DFT results

Compound, Symmetry, System, Functional, Remark, Result, experiment
GeSi7, Pm, -2.4% uniaxial strain along [001], B3PW91, -, calculated band gap 1.16 eV, -
ordered SnS₁.₇₅Te₀.₂₅, P3m1, (0001) plane strained biaxially by +3%, r2SCAN+D3(BJ), -, ε_zz (z normal to the (0001) plane) -2.373 %, -
ordered In₀.₂₅Al₀.₇₅P, R3m, (101̄0) plane strained biaxially by +0.75%, DFT-PBE, -, hole eff. mass (directional harmonic avg.) 0.347 m_0; E(ε) − E(0) 1.155 meV per atom; ⟨σ_∥⟩ (tension positive) 1.125 GPa, -
Li₂FeO₃, Cmc2₁, (100) plane strained biaxially by -2%, DFT-PBEsol, -, magnetization M 0.00 Bohr magnetons per atom, -
ordered Ga₀.₇₅Al₀.₂₅P, P3m1, uniaxial [0001] strain of +1%, GW (G0W0@PBEsol), -, calculated minimum direct band gap 2.372 eV, -
4H-ZnSe, P6₃mc, -, DFT-PBE, doubtful, mean high-frequency relative permittivity 7.292; long-wavelength index of refraction (isotropic average) 2.700, "ZnSe (F-43m): electronic permittivity 6.2, refractive index 2.41 (at 10600 nm)"
monoclinic WP₂, -, uniaxial [001] strain of +2.4%, PET-MAD-S 1.6 (machine-learned potential), -, average volume per atom 14.9 A^3/atom, unstrained WP2 (C2/m): volume 14.60 Å³/atom (diffraction)
TiGeSi₂O₈, Immm, (100) plane strained biaxially by -2%, MACE-MPA-0 (machine-learned potential), -, E(ε) − E(0) 10.17 meV per atom; ⟨σ_∥⟩ (tension positive) -9.280 GPa, -
VF₂, P4₂/mnm, -, DFT-PBEsol, doubtful, min. optical phonon freq. at Γ (imag. as negative) 38.57 1/cm, -
MnS, P6₃/mmc, uniaxial [112̄0] strain of -1.6%, HSE03, -, magnetization M 0.00 Bohr magnetons per atom, -
cubic SrRuO₃, Pm3̄m, -, WC, -, magnetization M 0.28 Bohr magnetons per atom, "SrRuO3 (orthorhombic distorted perovskite (GdFeO3 type), Pnma): saturation moment per atom 0.28 μB (high-field magnetization)"
ordered W₀.₅Mo₀.₅Ru₃, P6̄m2, (0001) plane strained biaxially by +3%, r2SCAN+SOC, -, DOS within ~0.2 eV of E_F 1.010 states/eV per atom, -
Ag₂CuSn, P3m1, -, DFT-r2SCAN, -, length of lattice vector a 3.076 Å; cell parameter along the c axis 8.837 Å; volumetric mass density 9.126 g/cm³; mean distance to the closest neighbouring atom 2.738 Å; shortest Ag–neighbor distance in the first coordination shell 2.666 Å; maximum first-shell bond length around silver 3.076 Å, -
W₃MoIr₂Cu₂, Pm, (010) plane strained biaxially by +1.5%, DFT-PBEsol, -, average volume per atom 14.5 A^3/atom, -
ilmenite-type MgGeO₃, R3̄, "+1.5% strain along the [112̄0] axis, no transverse cell relaxation", rigid-ion Morse (force field), -, E(ε) − E(0) 2.576 meV per atom; applied uniaxial stress (σ > 0 for tension) 5.431 GPa, -
GaSc₃O₆, R3̄, -, DFT-PBE, -, shear modulus (VRH average) 73.45 GPa; VRH-averaged elastic modulus E 187.7 GPa; C11 290.9 GPa; C12 130.0 GPa; C13 68.86 GPa, -
MoReTe4, P-6m2, at 3 GPa, rVV10, -, average volume per atom 25.1 A^3/atom, -
Tl2SiF6, Fm-3m, -, DFT-PBEsol, -, CBM effective mass 0.53 m_0, -
LiLaTa2O6, P4/mmm, -, SevenNet-l3i5 (machine-learned potential), -, C44 19.26 GPa, -
tetragonal PbTiO₃, -, (001) plane strained biaxially by -1.6%, PET-MAD-S 1.6 (machine-learned potential), without LO-TO splitting, highest phonon wavenumber at q = 0 (without LO–TO splitting) 733 1/cm, "unstrained PbTiO3 (tetragonal, P4mm): highest zone-centre phonon 794 cm⁻¹ (single crystal, A1(LO3) mode, Raman)"
ordered In₀.₅Al₀.₅N, Pmn2₁, -, MACE-MPA-0 (machine-learned potential), -, min. optical phonon freq. at Γ (imag. as negative) 95.48 1/cm, -
Pb₂HfZrO₆, P4mm, (100) plane strained biaxially by +2%, HSE06@PBE, -, calculated minimum direct band gap 3.798 eV, -
cubic HfO₂, Fm3̄m, -, DFT-PBEsol, -, calculated minimum direct band gap 3.690 eV, HfO2 (phase not stated): smallest direct gap 5.9 eV
K2Hg3Si2S8, C2, -, DFT-PBEsol, -, ⟨d⟩ from the Si site to its 4 NNs 2.139 Å, -
PtNi₃Si₄, Pm, -, DFT-r2SCAN, -, DOS within ~0.2 eV of E_F 0.259 states/eV per atom, -
AuAg₃, Cmmm, -, DFT-PBE, -, ΔH_f -0.04 eV atom⁻¹, -
LiIn2H6, P321, -, PET-OMat-S (machine-learned potential), -, C44 21.64 GPa; ν (Hill average) 0.359; longitudinal wave velocity of the polycrystalline aggregate 3.361 km/s; transverse sound velocity v_t of the polycrystalline aggregate 1.574 km/s; elastic-constant Debye temperature T_D 230.5 K, -
Li2MnF6, Cmmm, -, DFT-PBEsol, -, ΔH_f -2.59 eV atom⁻¹, -
Ti3ReS5Se3, P3m1, on the lattice of Mo3ReS5Se3, DFT-HSE06, -, highest spin magnetic moment among all atomic sites 0.460 μ_B, -
D023 ZrAl₃, I4/mmm, at 5 GPa, DFT-PBEsol, -, average volume per atom 16.4 A^3/atom, ZrAl3 (I4/mmm) at ambient pressure: volume 17.26 Å³/atom (diffraction)
CdO, Fm-3m, -, DFT-PBEsol, -, shear modulus (VRH average) 48.31 GPa; VRH-averaged elastic modulus E 130.5 GPa; ν (Hill average) 0.351; longitudinal wave velocity of the polycrystalline aggregate 5.073 km/s; transverse sound velocity v_t of the polycrystalline aggregate 2.430 km/s; elastic-constant Debye temperature T_D 345.7 K, Debye temperature 415 K (cubic)
ordered NiGe₀.₅Si₀.₅, P2₁/m, -, DFT-r2SCAN, doubtful: it includes the strain energy of another functional's geometry, ΔH_f -0.36 eV atom⁻¹, -